Formula; Symmetry; Case; measured; Theory; Remark; Result
Hg2Be3Se3Te2; Cm; -1% [010] uniaxial strain; -; hybrid DFT (HSE06); -; "theoretical smallest direct gap 1.300 eV; energy relative to the unstrained cell 0.606 meV/atom; uniaxial stress, positive in tension -0.773 GPa"
AgAlS2; Pna2_1; -1.5% [001] uniaxial strain; unstrained AgAlS2 (I-42d): band gap 3.13 eV (single crystal, room-temperature gap); hybrid DFT (HSE06); -; "theoretical smallest direct gap 3.372 eV; energy relative to the unstrained cell 1.309 meV/atom; uniaxial stress, positive in tension -1.279 GPa"
BaS; P63mc; -; BaS (NaCl structure, Fm-3m): smallest direct gap 3.94 eV (2 K, at X); GLLB-SC; -; theoretical smallest direct gap 5.551 eV
SnS3; P21/m; at 1.5 GPa; -; r2SCAN+rVV10; -; theoretical smallest direct gap 0.413 eV
RbCdInI4Br2; C2; -1.5% isotropic strain within the (001) plane; -; DD-RSH-CAM; -; theoretical smallest direct gap 4.145 eV
C4Cl3CoO4Si; R3; -; -; mBJ; -; theoretical smallest direct gap 4.415 eV
InAl5P5Sb; Cm; -; -; TASK; -; theoretical smallest direct gap 1.690 eV
Ga2TeSe; P6_3mc; +1.6% biaxial strain in (0001), no Poisson relaxation; GaTe0.5Se0.5 (alloy, monoclinic, C2/m): band gap 1.8 eV (nanostructure, photoluminescence); HSE06@PBE; -; theoretical smallest direct gap 0.795 eV
S; P3_221; -; -; evGW@r2SCAN; -; theoretical smallest direct gap 4.734 eV
K2CdPb; Cmcm; -; -; DFT (r2SCAN); doubtful: the gap is so narrow that the bands may be crossed or inverted; theoretical smallest direct gap 0.342 eV
CrGeO3; Pmma; collinear AFM, moments changing sign from one (100) plane to the next; -; hybrid DFT (HSE06); -; "theoretical smallest direct gap 1.305 eV; largest spin moment on one atom 3.283 μB"
Hf2SSe3; P3m1; -; Hf2SSe3 (alloy, P-3m1): band gap 1.35 eV (300 K, optical absorption edge); GW (G₀W₀@PBE); -; theoretical smallest direct gap 2.151 eV